First-principles data

We ran RPBE on Pt/Ru(0001) at −2% strain, 300 °C, 10000 Pa (remark: counted from water less hydrogen) and found that its energy of adsorbed O is 2.40 eV.

We ran our DFT code (PBEsol) on Si: silicon with 2 Na and 1 H added, and 1 Si removed, in charge state −1, structure 91fd56 and found that its energy from the start is -0.90 eV.

We ran r²SCAN+rVV10, against HSE06's band edges on H_i in 3R-CuAlO2 and found that its defect's donor level, below the conduction-band bottom is 2.95 eV, its interstitial hydrogen's acceptor level above the valence-band top is 2.44 eV and its defect's deepest level, from the nearer band edge is 1.07 eV.

We ran PBE0 on InAlSb2O8 (space group C2/c) and found that its volume is 10.9 Å³ per atom.

We ran r²SCAN+rVV10 on MgGaCl3(11-29) (space group R-3) (remark: perhaps lowered by a distortion) and found that its surface energy is 0.20 J/m².

We ran RPBE on CoMnFe2N4(112) (space group I-42m) (remark: relaxed again to a volume 8% smaller than its try's) and found that its adsorption energy of H by RPBE is -0.47 eV, its adsorption energy of O by RPBE is 0.78 eV and its adsorption energy of H less that of O by RPBE is -1.25 eV.

When CaZnOSe (space group P63mc) is calculated with r2SCAN meta-GGA, the formation energy is -2.01 eV per atom.

We ran r²SCAN+rVV10 on Ca2BiF (space group P2_1/c) and found that its volume is 25.9 Å³ per atom.

We ran r2SCAN meta-GGA on ThTe(210) (space group Pm-3m) and found that its work function is 3.35 eV.

When the (0001) surface of Hg2CdCl6 (space group P-31m) is calculated with r²SCAN+rVV10, the ionization energy is 7.95 eV.

When LuO(OH) (space group P2_1/m) is calculated with HSE06 hybrid DFT, the calculated least direct gap is 5.61 eV.

When interstitial H in SrSnS3 (space group Pnma) is calculated with r²SCAN, against HSE06's band edges, the defect's deepest level, from the nearer band edge is 0.07 eV, the defect's donor level, below the conduction-band bottom is 0.07 eV and the interstitial hydrogen's acceptor level above the valence-band top is 1.60 eV.

We ran r²SCAN+D4 on the (100) surface of Cu3TaTe4 (space group P-43m) and found that its ionization energy is 4.51 eV.

When LaHoAl4 (space group F-43m) is calculated with r2SCAN meta-GGA, the density is 5.40 g/cm³, the energy above competing phases is 32 meV/atom and the states at Fermi level is 0.82 per eV per atom.

We ran r2SCAN meta-GGA on La2CuGaSi (space group Cmcm) and found that its formation energy is -0.66 eV per atom.

We ran VASP (PBEsol) on InAs–GaAs alloy (47% GaAs) doped with Mg to 10^16.1 cm⁻³, grown at 750 °C, anion share 0.2 and a hydrogen partial pressure of 10^−1 bar, with a post-growth anneal at 400 °C and found that its log10 of the holes per cm³ is 18.05, its acceptor level is 0.0173 eV, its log10 of the solubility per cm³ is 19.62 and its supersaturation is -0.892 eV.

When AlN: AlN with 1 B, 1 Sc and 1 H added, and 2 Al removed, in charge state −1, structure 5a7275 is calculated with r2SCAN meta-GGA, the energy from the start is -1.96 eV.

When interstitial H in Ta2AlB6 (space group P6/mmm) is calculated with r2SCAN meta-GGA, the binding energy of one added H atom is -2.23 eV, the volume that one added H atom takes up is 5.7 Å³ and the change of the cell's net moment with one H atom added is 0.00 μB.

We ran HSE06 hybrid DFT on TiSnO4 (space group I4_1md) and found that its calculated band gap is 3.44 eV.

When Y3Si5 on Si, La first, 1/3 B in plane 1, doped to 2.5 × 10²⁰ cm⁻³ is calculated with our DFT code (PBE), the work of separation is 2.30 J/m², the Fermi level's depth in the slab's own bands is 0.00 eV and the log10 of the p-type contact resistivity is -8.68 Ω cm².

We ran r2SCAN meta-GGA on Cu2ZnGeO4 (space group P2/c) and found that its electronic permittivity by r2SCAN is 5.53.

When KNi2S2 (space group I4/mmm) is calculated with DFT (PBE), the calculated band gap is 0.00 eV. In the lab, KNi2S2 (I4/mmm) shows a band gap of 0 eV (a metal, no gap).

When Ba5Te2O11 (space group Immm) is calculated with HSE06 hybrid DFT, the calculated band gap is 3.80 eV.

We ran r2SCAN meta-GGA on Na2ZnGeO4 (space group Pc) and found that its density is 3.89 g/cm³, its energy above competing phases is -20 meV/atom and its cohesive energy is 4.25 eV/atom.

When SrAg2S2 (space group I4_1/amd) is calculated with r²SCAN+rVV10, the formation energy is -1.04 eV per atom.

We ran r2SCAN meta-GGA on Ca4S3F2 (space group R-3m) and found that its volume is 19.9 Å³ per atom.

We ran r2SCAN meta-GGA on Na2PbHg3Cl12 (space group C2/m) and found that its volume is 28.9 Å³ per atom.

We ran HSE06 hybrid DFT on KTeF5 (space group P4/nmm) and found that its calculated band gap is 6.61 eV.

When Mn3Fe6Ga3Ge2 (space group Pmmm) is calculated with r2SCAN meta-GGA, the volume is 12.9 Å³ per atom.

When a cubic solid solution of 17% AlN in GaN doped with magnesium to 10^16.5 cm⁻³, grown at 1400 °C with an anion share of 1 and a hydrogen partial pressure of 10^0 bar, and post-annealed at 800 °C is calculated with VASP (PBEsol with hybrid band edges) (remark: hydrogen from H2 or its compound with the anion, whichever gives it the lower chemical potential), the acceptor level is 0.181 eV.

When Ir2AlSi(331) (space group Fm-3m) is calculated with r2SCAN meta-GGA, the surface energy is 0.66 J/m².

We ran r2SCAN meta-GGA on the (101) surface of LaCu2B2C (space group I4/mmm) and found that its work function is 2.15 eV.